Simulation summary

A silver atom occupying a magnesium lattice site (AgMg) in NiAs-type MgS (1 out of 18) was studied in GGA-PBEsol, where its lattice constant a equals 3.632 Å, its lattice constant c equals 6.126 Å, its mean distance from the doped site to its 6 nearest neighbours equals 2.643 Å and its change in volume per atom equals 0.282 %.
Within GGA-PBE, ZrTi5N6 in C2/m is found to have a lattice constant a of 13.33 Å, a lattice constant b of 3.052 Å, a lattice constant c of 6.106 Å, a density of 5.698 g/cm³, a mean distance to the nearest neighbour of 2.105 Å and a β of the conventional cell of 103.3 °.
Within r²SCAN, H substituting for O in RbSO2F in P21/m (25% H) is found to have a lattice constant a of 5.046 Å, a lattice constant b of 5.595 Å, a lattice constant c of 6.751 Å, a mean distance from the doped site to its nearest neighbour of 1.372 Å and a change in volume per atom of -3.686 %.
Within GGA-PBEsol, Sr₃Ca₃Hg₄ in Amm2 is found to have a lattice constant a of 4.383 Å, a lattice constant b of 12.14 Å and a lattice constant c of 12.12 Å.
In experiments on CdSO4 (Pmn21), a = 6.558, b = 4.698, c = 4.719 Å (diffraction, on the paper's own axes). alpha-CdSO₄ in Pmn2₁ was studied in GGA-PBE, where its lattice constant a equals 6.589 Å, its lattice constant b equals 4.857 Å and its lattice constant c equals 4.887 Å.
MoB₄ in Immm was studied in GGA-PBEsol, where its lattice constant a equals 2.941 Å, its lattice constant b equals 4.950 Å and its lattice constant c equals 5.756 Å.
RuNiAgAl₂ in I4mm was studied in GGA-PBE, where its lattice constant a equals 3.150 Å and its lattice constant c equals 14.41 Å.
In experiments on TiFeO3 (R-3), a = 5.082, c = 14.027 Å (ilmenite) and the density is 4.72 g/cm³ (ilmenite, from specific gravity). Within r²SCAN, ilmenite (TiFeO₃) is found to have a lattice constant a of 5.083 Å, a lattice constant c of 13.76 Å, a density of 4.909 g/cm³, a mean distance to the nearest neighbour of 1.932 Å and a shortest distance between two atoms of 1.903 Å.
Within r2SCAN+D3(BJ), SnSSe in P2₁/m is found to have a lattice constant a of 6.118 Å, a lattice constant b of 3.745 Å, a lattice constant c of 6.475 Å, a density of 5.143 g/cm³, a mean distance to the nearest neighbour of 2.616 Å and a β of the conventional cell of 90.64 °.
Within GGA-PBEsol, K4AgAuSb2 in C2/m is found to have a lattice constant a of 8.050 Å, a lattice constant b of 10.43 Å, a lattice constant c of 6.266 Å, a density of 4.449 g/cm³, a mean distance to the nearest neighbour of 3.098 Å and a β of the conventional cell of 90.56 °.
Within GGA-PBE, BaSeS in Cc is found to have a lattice constant a of 9.533 Å, a lattice constant b of 4.942 Å and a lattice constant c of 9.315 Å.
Within r²SCAN, Al₈As₇Sb in C2 is found to have a lattice constant a of 12.83 Å, a lattice constant b of 5.739 Å, a lattice constant c of 11.48 Å and a β of the conventional cell of 116.6 °.
BaSrTi₂O₆ in P4mm was studied in GGA-PBE, where its lattice constant a equals 3.964 Å and its lattice constant c equals 8.168 Å.
CeZrNi₄ in F4̄3m was studied in GGA-PBEsol, where its lattice constant a equals 6.972 Å.
Within DFT-LDA, Ga substituting for Zn (site 3 of 3) in CdHg2Zn3Te6 in P3m1 (1 in 9) is found to have a lattice constant a of 4.418 Å, a lattice constant c of 21.66 Å, a mean distance from the doped site to its 4 nearest neighbours of 2.732 Å and a change in volume per atom of 1.014 %.
A barium atom occupying a potassium lattice site (BaK) (6-fold site) in K₃GaO₃ in C2/m (1 out of 12) was studied in GGA-PBEsol, where its lattice constant a equals 7.151 Å, its lattice constant b equals 11.23 Å, its lattice constant c equals 6.472 Å and its change in volume per atom equals 3.565 %.
Within DFT-LDA, a carbon atom occupying a nitrogen lattice site (CN) (site 1 of 2) in orthorhombic MgSiN₂ in Pna2₁ (1 out of 16) is found to have a lattice constant a of 5.306 Å, a lattice constant b of 6.435 Å, a lattice constant c of 4.954 Å, a mean distance from the doped site to its 2 nearest neighbours of 1.819 Å and a change in volume per atom of 1.254 %.
Pt₂GeSi in Pmn2₁ was studied in GGA-PBE, where its lattice constant a equals 3.655 Å, its lattice constant b equals 5.801 Å, its lattice constant c equals 6.082 Å, its density equals 12.64 g/cm³, its mean distance to the nearest neighbour equals 2.480 Å and its shortest distance between two atoms equals 2.437 Å.
Within GGA-PBEsol, a tellurium atom occupying an iodine lattice site (TeI) in KI in Immm (6.25% Te-doped, under -2.25% (110) epitaxial strain) is found to have a lattice constant a of 4.849 Å, a lattice constant b of 5.085 Å, a lattice constant c of 6.857 Å, a mean distance from the doped site to its 6 nearest neighbours of 3.510 Å and a change in volume per atom of 0.588 %.
A selenium atom occupying a phosphorus lattice site (SeP) in MoP in P6̄m2 (12.5% Se-doped, under -0.8% (0001) epitaxial strain) was studied in GGA-PBE, where its lattice constant a equals 3.215 Å, its lattice constant c equals 3.237 Å, its mean distance from the doped site to its 6 nearest neighbours equals 2.516 Å and its change in volume per atom equals 0.899 %.
CuAlTe₂ in R3̄m was studied in GGA-PBEsol, where its lattice constant a equals 3.956 Å and its lattice constant c equals 19.20 Å.
An antimony atom occupying a titanium lattice site (SbTi) (next to 3 S and 3 Se) in Ti₄S₂Se₃Te₃ in P3m1 (Sb doping level: 25%) was studied in r2SCAN+rVV10, where its lattice constant a equals 3.610 Å, its lattice constant c equals 26.15 Å, its mean distance from the doped site to its 6 nearest neighbours equals 2.730 Å and its change in volume per atom equals 4.123 %.
A gallium atom occupying an aluminum lattice site (GaAl) (next to 2 Co and 6 Ni) in CoNi₂Al₃ in P3̄m1 (1 out of 18) was studied in GGA-PBEsol, where its lattice constant a equals 4.031 Å, its lattice constant c equals 4.943 Å, its mean distance from the doped site to its 8 nearest neighbours equals 2.473 Å and its change in volume per atom equals 0.066 %.
Within GGA-PBEsol, InGaS3 in R3c is found to have a lattice constant a of 6.362 Å, a lattice constant c of 17.03 Å, a density of 4.685 g/cm³ and a mean distance from In to its 6 nearest neighbours of 2.605 Å.
Within GGA-PBE, Cd substituting for Ga (next to 4 Ga and 8 Ta) in Ta2Ga3 in P4/m (1 in 18) is found to have a lattice constant a of 6.351 Å, a lattice constant c of 4.140 Å, a mean distance from the doped site to its 12 nearest neighbours of 2.920 Å and a change in volume per atom of 0.784 %.
Within GGA-PBEsol, YSe in I4/mmm (-2% biaxial strain in the (001) plane) is found to have a lattice constant a of 3.939 Å and a lattice constant c of 5.708 Å.
Within GGA-PBEsol, Al₅P₃As₂ in Imm2 is found to have a lattice constant a of 3.932 Å, a lattice constant b of 19.65 Å, a lattice constant c of 5.554 Å, a density of 2.923 g/cm³, a mean distance to the nearest neighbour of 2.389 Å and a shortest distance between two atoms of 2.373 Å.
Experimentally, CaH2 (Pnma) has a density of 1.9 g/cm³ (298 K). CaH2 in P42/mnm was studied in GGA-PBEsol, where its lattice constant a equals 4.999 Å, its lattice constant c equals 3.652 Å, its density equals 1.532 g/cm³, its mean distance to the nearest neighbour equals 2.218 Å and its mean distance from Ca to its 6 nearest neighbours equals 2.240 Å.
Within GGA-PBEsol, a (100) film of SnSb (about 15 Å thick) is found to have a lattice constant a of 3.133 Å, a lattice constant b of 5.945 Å, a mean distance to the nearest neighbour of 3.026 Å and a height between the outermost atoms of 12.04 Å.
A tellurium atom occupying an iodine lattice site (TeI) (2-fold site) in TlAg₂I₃ in Cmcm (1 out of 12) was studied in GGA-PBEsol, where its lattice constant a equals 10.34 Å, its lattice constant b equals 14.24 Å, its lattice constant c equals 5.616 Å, its mean distance from the doped site to its 2 nearest neighbours equals 2.678 Å and its change in volume per atom equals -1.104 %.
Within GGA-PBE, Mn substituting for Co in CoNi2Si6 in P-3m1 (1 in 4) is found to have a lattice constant a of 3.822 Å, a lattice constant c of 9.366 Å, a mean distance from the doped site to its 8 nearest neighbours of 2.318 Å and a change in volume per atom of 0.440 %.
Within GGA-PBEsol, Al₂PAs in R3m is found to have a lattice constant a of 3.942 Å, a lattice constant c of 19.32 Å, a density of 3.064 g/cm³, a mean distance to the nearest neighbour of 2.393 Å and a shortest distance between two atoms of 2.371 Å.